Crystal, Space group, Case, Method, Theoretical band gap [eV], experiment
O₂Se, #40, -, HSE06, 5.0, -
Li₂MgO₂Se₂Sr₂, #139, -, AK13, 4.5, -
CsI₆KLaRb, #146, -, DD-PBE0+SOC, 6.0, -
GeH₆K₂, #225, on the lattice of K2SiH6, HSE06, 1.9, -
ordered Mg₀.₅Hg₀.₅Te, #115, -, SOGGA11-X, 3.1, -
IrCuAl2, Cmme, -, PBEsol, 0.0, -
O₆SrV₂, #12, -, DD-r2SCANH+SOC, 5.9, -
orthorhombic PtSi, -, -1% uniaxial strain along [001], r2SCAN, 0.0, "unstrained PtSi (B31, Pnma): band gap = 0 eV (a metal, no gap)"
LaHf2Al4, I4/mmm, -, HSE06, 0.0, -
TiO2-II, Pbcn, +1.8% shear strain between [001] and [100], HISS, 4.9, "TiO2 (Pbcn): band gap = 3.18 eV (powder, nanostructure, valence-loss EELS and UV-VIS diffuse reflectance)"
O₁₂Tl₆W, #148, on the lattice of Sc6WO12, HSE06, 2.2, -
AlTe, #216, -, HSE06+D3(BJ), 0.0, -